HfTaS2Te2 [P2/m]; r2SCAN+D3(BJ); average interlayer spacing 6.517 angstrom
ScRu [R-3m, No. 166]; GGA-PBE; a 4.544 angstrom; c-axis length 5.563 angstrom; ρ 7.314 g/cm³; mean NN distance 2.781 angstrom; average bond length from Sc to its 8 closest atoms 2.782 angstrom; vs measured: ScRu (B2, Pm-3m): density 7.4 g/cm³
CdSiP2, (11-20) surface slab, thickness ≈ 8 Å, indices referred to the ordered cell, As substituted for the outermost P; AM05; electron affinity χ 4.4 eV
TiNbGe4 [Amm2], (010) surface, 7.4 Å film; GGA-PBE; density of electronic states g(E) within roughly 0.2 eV on either side of the Fermi level 0.516 states/eV per atom
MoWS4 [Cm, No. 8], two-dimensional crystal, 2-layer slab; PBE+D3(BJ); theoretical bandgap energy 1.2 eV; vs measured: MoWS4 (alloy, P63/mmc): optical gap 1.87 eV (1 layer, reflectance contrast at room temperature)
In2Hf2O7 (010) [C2/m, No. 12], 4.5 Å thick film; GGA-PBEsol; electron affinity χ 4.1 eV
rock-salt TiN, Se dopant on a N site, on 1 of 16 sublattice sites; DFT-LDA (remark: doubtful: it includes the strain energy of another functional's geometry); energy of substitution 5.9 eV
Hf2TiS6 [C2/m]; PBE+D3(BJ); atomic volume 21 A^3/atom
Sc4AlInN6 [C2/m, No. 12], neutral interstitial F, calculated in a cell of 48 atoms; r2SCAN0; theoretical largest spacing between adjacent energy levels near the Fermi level 2.728 eV; theoretical HOMO-LUMO gap 2.728 eV; total spin moment per cell 1 Bohr magnetons; maximum local spin moment 0.533 Bohr magnetons
InAlSbBi (11-20) [R3m, No. 160], 9.2 Å thick film; GGA-PBE; theoretical smallest valence-to-conduction band gap at the same k-point 0.727 eV
K3NaTeSO8 [P3m1, No. 156]; MACE-MPA-0 (machine-learned potential) (remark: doubtful: the cell and its end members may not have kept one structure); energy of mixing ΔE_mix (reference states: K3NaS2O8 and K3NaTe2O8, both in space group P-3m1) 24.19 meV/atom
SiGe2N4 [P1, No. 1], Al dopant on a Ge site (site 6 of 8), on 1 of 8 sublattice sites; PET-OMat-S+D3(BJ) (machine-learned potential); energy of substitution -1.4 eV
ZrSSe, two-dimensional crystal; r2SCAN meta-GGA; electron affinity χ 5.3 eV
ScInAl2N4 [I-4, No. 82], Zr dopant on a Sc site, on 1 of 4 sublattice sites; GGA-PBEsol; a 4.703 angstrom; c-axis length 9.104 angstrom; average distance from the dopant site to its 4 nearest neighbors 2.083 angstrom; lattice volume change on a per-atom basis 1.140 %
antiferrodistortive SrTiO3; GGA-PBE; one-third of the trace of the high-frequency dielectric tensor 6.303; orientationally averaged refractive index in the long-wavelength limit 2.510; vs measured: SrTiO3 (Pm-3m): electronic permittivity 5.8 (powder, infrared reflectivity fit); SrTiO3 (cubic, Pm-3m): refractive index 2.41 (mean index)
LuZrPt4 [C2/m]; r2SCAN meta-GGA; density of electronic states g(E) within roughly 0.4 eV on either side of the Fermi level 0.604 states/eV per atom
marcasite-type FeP2 [Pnnm, No. 58], neutral P vacancy, calculated in a cell of 24 atoms; DFT-LDA (remark: doubtful); total spin moment per cell 0.376 Bohr magnetons; maximum local spin moment 0.114 Bohr magnetons
NbPS [Immm, No. 71], neutral P vacancy, 30-atom cell, chemical potentials of the pure elements; PET-OMAD-S (machine-learned potential); ΔEf 1.6 eV
Hf2Sn2Se3S5 [P1, No. 1], N dopant on a S site (site 1 of 5), on 1 of 10 sublattice sites; PET-OMat-S (machine-learned potential) (remark: doubtful: it includes the strain energy of another functional's geometry); energy of substitution 1.4 eV
Cs4LiAgV2O8 [Cm, No. 8]; r2SCAN+rVV10 (remark: doubtful: it includes the strain energy of another functional's geometry); enthalpy of formation -2.3 eV per atom
Hf3Zr2 (001) [C2/m, No. 12], 21.7 Å thick film; GGA-PBE; mean NN distance 3.105 angstrom; distance between the top and bottom atomic planes of the slab 21.03 angstrom; shortest interatomic distance 2.988 angstrom
PdTa2S4Se2 [Cm, No. 8]; GGA-PBEsol; theoretical bandgap energy 0.0 eV
Hf2NbCN2 [Pmm2, No. 25]; GGA-PBEsol; enthalpy of formation -1.5 eV per atom
Mg2Pb3SnS6 [P3m1, No. 156], Te dopant on a S site (site 2 of 6), on 1 of 18 sublattice sites; GGA-PBE; a 4.052 angstrom; c-axis length 20.29 angstrom; average distance from the dopant site to its 6 nearest neighbors 3.125 angstrom; lattice volume change on a per-atom basis 1.779 %